{"formula": "Cs₂MnICl₆", "sg": "I4/mmm, No. 139", "xc": "DFT-HSE06", "sizes of the largest moments within atomic spheres (Mn) [μB]": 3.80}
{"formula": "Ba₂As₂TeO₉", "sg": "P-1, No. 2", "xc": "r2SCAN shifted to the HSE06 gap", "onset of direct absorption at 1 per μm [eV]": 5.14, "calculated onset above band gap [eV]": 0.00, "onset of direct absorption at 10 per μm [eV]": 5.48, "direct absorption at 589 nm [per μm]": 0.00, "efficiency of an ideal solar cell 0.5 μm thick by direct absorption [%]": 0.0}
{"formula": "CeNdO₂Cl₂", "sg": "P4mm, No. 99", "xc": "r2SCAN+U", "remark": "4f levels left out", "energy above hull [meV/atom]": 0.0, "density [g/cm³]": 5.68, "net moment without the 4f moments of Nd [μB per formula unit]": 1}
{"formula": "La₂RhTl₈", "sg": "P4/mmm, No. 123", "xc": "DFT-r2SCAN", "mean Bader basin volume (La) [Å³]": 23.9, "mean Bader basin volume (Rh) [Å³]": 20.5, "mean Bader basin volume (Tl) [Å³]": 28.6}
{"formula": "CsTe2O6", "sg": "R-3m", "xc": "GW (G₀W₀@r2SCAN)", "calculated least direct gap [eV]": 1.69, "quasiparticle weight at valence top": 0.74, "quasiparticle weight at conduction bottom": 0.76, "calculated band gap with spin-orbit coupling [eV]": 1.67, "calculated least direct gap with spin-orbit coupling [eV]": 1.69, "expt.": "band gap = 1.36 eV (powder, diffuse reflectance)"}
{"formula": "PdIrTe₃", "sg": "Cmc2₁, No. 36", "xc": "DFT-r2SCAN", "field gradient Vzz (Pd) [×10²¹ V/m²]": -4.69, "field gradient's asymmetry (Pd)": 0.85, "quadrupole coupling size (Pd) [MHz]": 74.8, "highest NQR line (Pd) [MHz]": 20.3}
{"formula": "MgV₃O₈", "sg": "P2₁/c, No. 14", "xc": "r2SCAN+U shifted to the HSE06 gap", "onset of direct absorption at 1 per μm [eV]": 3.01, "calculated onset above band gap [eV]": 0.07, "onset of direct absorption at 10 per μm [eV]": 4.64, "direct absorption at 589 nm [per μm]": 0.00, "efficiency of an ideal solar cell 0.5 μm thick by direct absorption [%]": 4.4}
{"formula": "Zr₃RhPt₂ZnIn₂", "sg": "Amm2, No. 38", "xc": "DFT-r2SCAN", "reflectance (450 nm) [%]": 53, "reflectance (550 nm) [%]": 53, "reflectance (633 nm) [%]": 52, "reflectance (650 nm) [%]": 51}